[GFN1-xTB (tight binding)] AlAsIn3P3 [P3m1]: volume per atom = 25.3 Å3/atom
[revTPSS] alpha-titanium: volume per atom = 16.9 Å3/atom; vs experiment: volume 17.66 Å³/atom (diffraction)
[GGA-PBEsol] Ni5Ga3 [Cmmm], -1% uniaxial strain along [001]: volume per atom = 11.4 Å3/atom; vs experiment: unstrained Ni5Ga3 (Cmmm): volume 11.92 Å³/atom (diffraction)
[GGA-PBEsol] Sc3In2N5 [R-3m], at 2 GPa: volume per atom = 11.6 Å3/atom